formula, space group, method, remark, result, experiment
Al₅CrO₆(OH)₆, P2₁/m, r²SCAN+U, the magnetic order is undecided, net moment 0.00 μB/atom, -
natroxalate (Na₂C₂O₄), -, r2SCAN, -, volume 11.6 Å³/atom, "volume 11.71 Å³/atom (140 K, diffraction)"
Ti₅SnS₄, P6̄m2, PBE, -, density 5.02 g/cm³; energy above competing phases 114 meV/atom; cohesive energy 5.33 eV/atom; states at Fermi level 0.31 per eV per atom, -
IrTeI, F4̄3m, r²SCAN+D4, -, energy of formation -0.23 eV/atom, -
Zr₂NbMoCl₂, P4mm, rev-vdW-DF2, -, net moment 0.00 μB/atom, -
K2RuBr6, I4/mmm, r²SCAN+rVV10, -, net moment 0.00 μB/atom, -
TiHg, P4/nmm, r2SCAN, -, computed band gap 0.00 eV, -
YCo₅P₃, Cmcm, r2SCAN, -, density 6.99 g/cm³; cohesive energy 4.91 eV/atom; states at Fermi level 0.38 per eV per atom, -
BaCd₂(AsO₄)₂, R3̄, r2SCAN, -, net moment 0.00 μB/atom, -
KHf₂Se₆, Immm, r2SCAN, -, density 6.51 g/cm³; energy above competing phases 5 meV/atom; cohesive energy 4.49 eV/atom; states at Fermi level 0.07 per eV per atom, -
ferrous pseudobrookite (FeTi₂O₅), -, r2SCAN, -, largest atomic moment 3.40 μB; magnetisation 0.00 T; lead of parallel spins over the best other order -31 meV per magnetic atom, -
LiMnSe₂, R3m, r2SCAN, -, energy of formation -0.85 eV/atom, -
Ba₂SrFe₂O₆, I4/mmm, r2SCAN, -, net moment 0.00 μB/atom, -
Li3BO3, R3m, PBE, -, density 2.09 g/cm³; energy above competing phases 28 meV/atom; cohesive energy 5.15 eV/atom, -
Y₂Ni₂In, Cmmm, PBE, -, density 6.58 g/cm³; energy above competing phases -43 meV/atom; cohesive energy 4.58 eV/atom; states at Fermi level 0.59 per eV per atom, -
Co₃TeO₆, R3, r²SCAN+rVV10, -, splitting of the conduction edge between the spins 0.21 eV, -